Calculated properties

Al$_2$AsB$_4$N$_5$ (Cm); r2SCAN+rVV10; average volume per atom: 12.4 Å^3/atom
Ta3Ge4Si2 (C222), +2% uniaxial strain along [001], other dimensions held; PET-MAD-S 1.6 (machine-learned potential); strain energy E$_s$: 6.575 meV/atom; uniaxial stress (tension positive): 6.670 GPa
B$_4$Fe$_2$NiPt (Pm), -1% (001) biaxial strain; SevenNet-l3i5 (machine-learned potential); average volume per atom: 8.9 Å^3/atom
In2AlGaSSe3 (P3m1); PET-MAD-S 1.6+D3(BJ) (machine-learned potential); average volume per atom: 26.1 Å^3/atom
CaAl2TiO6 (I-42m); RPBE; computed energy gap: 1.32 eV
AgInO (Cmme), at a pressure of 15 GPa; PBE+D4; near-Fermi-level density of states (DOS, window half-width ≈ 0.4 eV): 0.172 states/eV per atom
ordered AlSb$_{0.75}$P$_{0.25}$ (P$\bar{4}$3m); r2SCAN meta-GGA (remark: doubtful: it includes the strain energy of another functional's geometry); formation energy: -0.33 eV/atom
Ge$_2$NbSi$_2$W (Cm), (001) plane strained biaxially by +2%, remaining dimensions unchanged; DFT (PBEsol); near-Fermi-level density of states (DOS, window half-width ≈ 0.2 eV): 0.276 states/eV per atom; strain energy E$_s$: 15.59 meV/atom; average of the two in-plane principal stresses (tension taken as positive): 8.347 GPa
Mo$_3$S$_8$Ta (P$\bar{6}$m2); DFT (PBEsol); near-Fermi-level density of states (DOS, window half-width ≈ 0.4 eV): 0.175 states/eV per atom
Ga4P3N (Cm); rSCAN; average volume per atom: 18.1 Å^3/atom
Al$_4$CoTa (R$\bar{3}$m); DFT (PBE); near-Fermi-level density of states (DOS, window half-width ≈ 0.2 eV): 0.655 states/eV per atom
InGaAs2 (P3m1), -1.5% biaxial strain in the (0001) plane; DFT (PBE); length of lattice vector a: 4.147 Å; cell length c: 7.001 Å; density: 5.325 g/cc; average nearest-neighbor distance: 2.529 Å; shortest As–neighbor distance in the first coordination shell: 2.491 Å; maximum first-shell As–neighbour separation r$_{max}$: 2.676 Å
LuO$_3$V (Imma); r2SCAN+rVV10; near-Fermi-level density of states (DOS, window half-width ≈ 0.2 eV): 0.370 states/eV per atom; spin polarisation in the vicinity of the Fermi level: 100 %; maximum spin magnetic moment on a single atom: 1.828 μB [measured: LuO3V (Pnma): ordered moment = 1.2 μB (single crystal, for V, single-crystal neutron diffraction and spherical neutron polarimetry)]
germanium(IV) oxide (Pccn); DFT (PBEsol); average volume per atom: 16.1 Å^3/atom [measured: GeO2 (P42/mnm): volume = 9.23 Å³/atom (diffraction)]
ordered Ba$_{0.5}$Sr$_{0.5}$Zr$_{0.5}$Ti$_{0.5}$O$_3$ (Pmm2), -1.6% strain applied along the [001] axis; DFT (PBEsol); electron effective mass m*: 0.60 mₑ
STe$_2$Zn$_3$ (P$\bar{3}$m1); DFT (PBEsol) (remark: doubtful: it includes the strain energy of another functional's geometry); formation energy: -0.23 eV/atom
Cd3ZnSeTe3 (R3m); DFT-LDA; electron effective mass m*: 0.06 mₑ
rubidium aluminate (Fd$\bar{3}$m), -0.8% (111) biaxial strain; DFT (PBEsol) (remark: doubtful); hole eff. mass (directional harmonic avg.): 1.674 mₑ
O$_5$SnTe (Amm2), fixed SnWO$_5$ cell; SCAN (remark: doubtful); near-Fermi-level density of states (DOS, window half-width ≈ 0.4 eV): 0.091 states/eV per atom
GeSi2O6 (C2), -1% biaxial strain in the (001) plane; DFT (PBE); computed E$_g$ (direct): 4.766 eV
O$_6$SnSr$_2$Zr (I4/m), at a pressure of 6 GPa; PET-OMat-S (machine-learned potential); average volume per atom: 13.4 Å^3/atom
L12 AuPd$_3$; r2SCAN meta-GGA (remark: without LO-TO splitting); highest optical phonon frequency at Γ: 201 1/cm
NbMoN2 (P-3m1); r2SCAN meta-GGA (remark: doubtful: the cell's symmetry or starting geometry may have kept it from a lower structure); near-Fermi-level density of states (DOS, window half-width ≈ 0.4 eV): 0.378 states/eV per atom
Al$_{16}$Co$_6$NiSc$_6$ (Fm$\bar{3}$m); DFT (PBE); net magnetic moment μ: 0.00 μB/atom